Computed values

- cubic ScNi4Cu in No. 216, at a pressure of 4 GPa: MACE-MPA-0 (machine-learned potential) volume per atom 12.4 A^3/atom
- tetragonal LuInGa2N4 in No. 82: PET-MAD-S 1.6 (machine-learned potential) volume per atom 13.5 A^3/atom
- tetragonal molybdenum(IV) oxide: HSE06 hybrid DFT volume per atom 11.3 A^3/atom [experiment: volume 11.02 Å³/atom (diffraction)]
- tetragonal SrCa2NSb in No. 123: WC volume per atom 24.0 A^3/atom
- tetragonal ordered Mg0.6Zn0.4Te in No. 119, +0.75% [001] uniaxial strain: r2SCAN meta-GGA volume per atom 31.7 A^3/atom
- orthorhombic GaAlNAs in No. 17, biaxial ε∥ = +1%, (010) plane: r2SCAN meta-GGA volume per atom 16.2 A^3/atom
- monoclinic Hf2AlSiGe in No. 8: HSE06 hybrid DFT volume per atom 17.2 A^3/atom
- orthorhombic elemental sulfur (S) in No. 20, biaxial ε∥ = -0.75%, (001) plane: rev-vdW-DF2 volume per atom 23.8 A^3/atom [experiment: unstrained S (Fddd): volume 26.15 Å³/atom (293 K, diffraction)]
- trigonal Cs2PuBr6 in No. 164: PET-OMat-S (machine-learned potential) volume per atom 41.0 A^3/atom
- Rh6CuNiAl4 in I4/mmm, -2.25% biaxial strain in the (100) plane: r2SCAN meta-GGA volume per atom 12.6 A^3/atom
- TiNb4 in R-3m: PET-OMat-S (machine-learned potential) volume per atom 18.1 A^3/atom
- rhombohedral Hg7SeTe6 in No. 160: DFT-LDA volume per atom 33.1 A^3/atom
- monoclinic Sr2Zn2In2Cd3Ga in No. 5: GGA-PBEsol volume per atom 23.7 A^3/atom
- trigonal In3NAs2 in No. 156: GGA-PBEsol volume per atom 23.6 A^3/atom
- monoclinic Tl3OCl in No. 12: r2SCAN+rVV10 volume per atom 24.9 A^3/atom
- rhombohedral CdGaSbS in No. 160: DFT-LDA volume per atom 25.7 A^3/atom